Computed values

PbWSe4 (P2/m)
functional: vdW-DF-cx
volume per atom: 24.6 Å3/atom

YYbAl2O6 (P-3m1)
functional: HSE06
remark: 4f levels left out
calculated band gap: 5.42 eV

ordered MoSe1.75S0.25 (Cm)
functional: PBE+D3(BJ)
volume per atom: 19.4 Å3/atom

CdMnSSe (R3m)
functional: LDA
remark: not the ground state; doubtful
density of states within about 0.2 eV of the Fermi energy: 0.391 states/eV per atom
spin polarization near the Fermi level: 0.51 %

ordered Ga0.25Al0.75N (P-43m)
functional: r2SCAN
hole effective mass m_h* harmonically averaged over directions: 0.643 mₑ

CdVO3 (Cmcm), started as Cmcm
functional: LDA
largest local magnetic moment (spin contribution): 0.978 Bohr magnetons

titanium monosilicide (Cmmm), +1% biaxial strain in the (010) plane, other dimensions held
functional: MACE-MPA-0 (machine-learned potential)
elastic strain energy: 3.292 meV per atom
⟨σ_∥⟩ (tension positive): 3.507 GPa

Y3AlN4 (C2/m)
functional: MACE-MPA-0 (machine-learned potential)
formation energy from the elements: -1.40 eV per atom

GeVN2F2 (Pm)
functional: PET-OMat-S (machine-learned potential)
volume per atom: 11.6 Å3/atom

L10 PtCo
functional: WC
remark: not the ground state
density of states within about 0.4 eV of the Fermi energy: 1.565 states/eV per atom
largest local magnetic moment (spin contribution): 1.560 Bohr magnetons
experiment: ordered moment 1.7 μB (for Co, on a powder)

Zr4Al2CN (P-3m1)
functional: MS2
density of states within about 0.2 eV of the Fermi energy: 0.355 states/eV per atom

PdNi3 (Cmmm)
functional: LDA
density of states within about 0.2 eV of the Fermi energy: 1.665 states/eV per atom
mean Fermi velocity ⟨v_F⟩: 2.380 10⁵ m/s
spin polarization near the Fermi level: -74.56 %
largest local magnetic moment (spin contribution): 0.693 Bohr magnetons

Al4O5 (Cmcm), at 5 GPa
functional: PBEsol
calculated band gap: 0.99 eV

ZrSn4S8Se2 (P3m1), +0.5% biaxial strain in the (0001) plane
functional: HSE06@PBE
calculated band gap: 1.43 eV

ordered Zr0.25Ti0.75O2 (Immm), +1% biaxial strain in the (001) plane
functional: PBEsol
conduction-band effective mass: 0.98 mₑ

MgSn3Cd2O6 (P4mm), at 4.5 GPa
functional: r2SCAN
remark: doubtful: the gap is so narrow that the bands may be inverted
hole effective mass m_h* harmonically averaged over directions: 0.648 mₑ